We ran PBEsol on In3GaCd2O8 (space group R-3m, rhombohedral) (remark: doubtful) and found that its hole mass (harmonic mean over directions) is 1.499 m_e. When ZrSi4C5 (space group P3m1) is calculated with GFN1-xTB (tight binding), the hole mass (harmonic mean over directions) is 1.211 m_e. When 3R-WS2 (space group R3m, rhombohedral) (ε_biax = -2.4% in the (0001) plane) is calculated with PBE+D3(BJ), the hole mass (harmonic mean over directions) is 0.740 m_e, the energy relative to the unstrained cell is 20.17 meV/atom and the mean in-plane stress, positive in tension is -7.929 GPa. In the lab, WS2 (single-layer 2H, P63/mmc) shows a hole mass of 0.45 m_e (monolayer, doped, 85 K, ARPES). When an atomically thin sheet of ZnMgSn6O8 (under an in-plane biaxial strain of +1%) is calculated with PBEsol (remark: doubtful), the hole mass (harmonic mean over directions) is 7.536 m_e. When 27R-SiC (ε_biax = +2% in the (0001) plane) is calculated with LAK, the hole mass (harmonic mean over directions) is 0.507 m_e. Measurements on SiC (6H, P63mc) find a hole mass of 1 m_e (p-type, Hall measurements). We ran PBEsol on CrLa2O6 (space group I-42m, tetragonal) (remark: doubtful) and found that its hole mass (harmonic mean over directions) is 2.490 m_e. We ran PBE on TiZrO4 (space group C2/m, monoclinic) (uniaxial strain ∥ [010]: +1.6%) and found that its hole mass (harmonic mean over directions) is 2.738 m_e. We ran PBE on MgLi2Sb2O7 (space group I4/mmm, tetragonal) (at p = 9 GPa) and found that its hole mass (harmonic mean over directions) is 1.820 m_e.